DFT results

fcc Sc by PET-OMat-S (machine-learned potential) => G_VRH 20.46 GPa, Young's modulus E in the Hill approximation 53.90 GPa, C11 63.31 GPa, C12 42.00 GPa, C44 31.62 GPa, Poisson's ratio (Voigt–Reuss–Hill average) 0.317; vs experiment: Sc (P63/mmc): shear modulus = 29.4 GPa (298 K), Young's modulus = 74.4 GPa (CRC handbook value); Sc (hcp, α, P63/mmc): Poisson's ratio = 0.279 (298 K)
trigonal Pb3STe5Zn3 (P3m1) by PBEsol+D3(BJ) => formation energy per atom -0.1 eV atom⁻¹
orthorhombic Cu6STe5 (Pmm2), under biaxial strain of +0.5% in the (001) plane by PBE+D3(BJ) => mean density of states in a window of roughly ±0.4 eV centred on EF 0.494 states/eV per atom, strain energy 0.227 meV atom⁻¹, average in-plane stress (tensile positive) 0.354 GPa
alpha-N4Si3, under biaxial strain of +3% in the (11-20) plane by PET-OMat-S (machine-learned potential) => cell volume per atom 11 Å3/atom; vs experiment: unstrained N4Si3 (P31c): volume = 10.49 Å³/atom (diffraction)
ZnGa2S4 (I-42m) by PBEsol => volumetric mass density 3.910 g/cc, lattice parameter a 5.153 Å, c 10.65 Å; vs experiment: a = 5.297 Å (tetragonal, powder, XRD); ZnGa2S4 (thiogallate, I-4): density = 3.8 g/cm³
cubic NSc (F-43m), same cell size and shape as InN by PBEsol => mean electronic dielectric constant ε∞ 6.693, static refractive index n(0) averaged over directions 2.587, double refraction (ne − no) 0.000; vs experiment: NSc (Fm-3m): electronic permittivity = 8.3 (film, spectroscopic ellipsometry); unstrained NSc (Fm-3m): refractive index = 2.46
HfTiGe2O8 (Pm), +0.8% uniaxial strain along [010] by PBEsol (remark: doubtful) => hole effective mass (harmonic mean over directions) 3.382 m_0
trigonal CPbSiSn (P3m1) by r2SCAN (remark: doubtful: it includes the strain energy of another functional's geometry) => formation energy per atom 0.4 eV atom⁻¹
orthorhombic AlAs3Ga2 (Imm2) by GFN1-xTB (tight binding) => cell volume per atom 23 Å3/atom
rhombohedral AlC2Hf (R-3m), under biaxial strain of +2% in the (0001) plane by LAK => cell volume per atom 12 Å3/atom
cubic ordered Sc0.25Al0.75N (Pm-3m), +2% uniaxial strain parallel to [110] by r2SCAN0 => computed Eg (direct) 4.369 eV
trigonal Ge2SbScTe5 (P3m1) by SCAN => hole effective mass (harmonic mean over directions) 0.104 m_0